{"formula": "Sc3Ru2Al intermetallic", "sg": "P4/mmm", "xc": "PET-OMAD-S (machine-learned potential)", "elastic constant C44 [GPa]": 54.20, "polycrystalline Poisson's ratio ν (Hill average)": 0.282, "isotropic aggregate V_P [km/s]": 5.661, "polycrystalline transverse sound velocity [km/s]": 3.119, "Debye characteristic temperature from elastic data [K]": 403.1}
{"formula": "Cd2HgSSe2", "sg": "P1", "xc": "r²SCAN", "ΔH_f [eV/atom]": -0.60}
{"formula": "MoSi2-type PdTi2", "case": "(110) in-plane biaxial strain of -1.5%", "xc": "GGA-PBEsol", "average volume per atom [Å3/atom]": 15.3, "measured": "unstrained PdTi2 (I4/mmm): volume = 16.00 Å³/atom (diffraction)"}
{"formula": "CaMn2As2 (calcium manganese arsenide)", "sg": "P-3m1", "case": "(0001) in-plane biaxial strain of +3%", "xc": "HSE", "remark": "not the ground state; without LO-TO splitting", "highest Γ-point phonon frequency [cm-1]": 211}